* molybdenum phosphide MoP (P6₃/mmc): r²SCAN volume 14.4 Å³ per atom; vs experiment: MoP (P-6m2): volume 14.35 Å³/atom (diffraction)
* Rh₂AlGa intermetallic (R-3m), (2+2) SL: r²SCAN volume 13.4 Å³ per atom
* Sr₄Pt₂AuZn intermetallic (P-6m2): PET-OMat-S (machine-learned potential) volume 35.0 Å³ per atom
* LaYIr2As2 (Pmm2), 2 + 2 superlattice: PET-MAD-S 1.6 (machine-learned potential) volume 21.2 Å³ per atom
* Sr₂Cu₂AlGaN₂ (P4mm), (1+1) SL: r²SCAN volume 17.2 Å³ per atom
* HfZrGe2Se8 (I-4): r²SCAN volume 22.9 Å³ per atom
* PdAuSn₈ intermetallic (C222), (1+1) SL: r²SCAN volume 24.8 Å³ per atom
* Ag₂Au intermetallic (P-3m1): EAM (force field) volume 16.9 Å³ per atom
* strontium tin oxide Sr₆Sn₂O (P-3m1): GGA-PBEsol volume 30.9 Å³ per atom
* CaYPd₄Si₂P₂ (P4mm), (1+1) SL: r²SCAN volume 16.8 Å³ per atom
* W₄B₃C₃ (Amm2), (1+1) SL: GGA-PBEsol (remark: doubtful: the cells may differ in a second way, such as a distortion that only some of them made, so their differences needn't come from the stated change) volume 11.2 Å³ per atom
* Cr₂Co₂SiGe (P-6m2), (1+1) SL: PET-OMat-S (machine-learned potential) volume 11.8 Å³ per atom